Calculated properties

[DFT-LDA] Li-Mg-Pb compound Li2MgPb in Fm-3m, cubic: density of states within about 0.2 eV of the Fermi level = 0.231 states/eV per atom, mean Fermi velocity = 8.801 10⁵ m/s, shear modulus (Hill average) = 23.30 GPa, Young's modulus (Hill average) = 57.85 GPa, elastic constant C11 = 48.13 GPa, elastic constant C12 = 31.84 GPa
[PBE+D4] Ga3AsSb2 in P3m1, trigonal, +2% (0001) biaxial strain: density of states within about 0.2 eV of the Fermi level = 0.041 states/eV per atom
[WC] NbW in Cmme: density of states within about 0.2 eV of the Fermi level = 0.617 states/eV per atom
[DFT (PBEsol)] ZrNbSi2 (zirconium niobium silicide) in Pmmm, orthorhombic: density of states within about 0.2 eV of the Fermi level = 0.570 states/eV per atom, mean Fermi velocity = 5.163 10⁵ m/s
[DFT (r2SCAN)] Mn-Fe-Co compound MnFeCo2 in P4mm, tetragonal, +1% [100] uniaxial strain, lateral dimensions fixed: density of states within about 0.2 eV of the Fermi level = 0.712 states/eV per atom, mean Fermi velocity = 3.389 10⁵ m/s, spin polarisation near the Fermi level = -37.03 %, largest spin moment on one atom = 3.024 μB
[DFT (PBE)] L10 NiPt in P4/mmm, tetragonal: density of states within about 0.2 eV of the Fermi level = 1.488 states/eV per atom, mean Fermi velocity = 3.287 10⁵ m/s, spin polarisation near the Fermi level = -48.10 %, largest spin moment on one atom = 0.715 μB; vs measured: Ni0.5Pt0.5 (alloy, Fm-3m): ordered moment 0.28 μB (for Ni, magnetic diffuse neutron scattering)
[DFT (r2SCAN)] Ge9Sn in R3m (remark: doubtful): density of states within about 0.2 eV of the Fermi level = 0.025 states/eV per atom
[DFT-LDA] Mn2CrCo in Pmm2: density of states within about 0.2 eV of the Fermi level = 1.223 states/eV per atom, mean Fermi velocity = 2.681 10⁵ m/s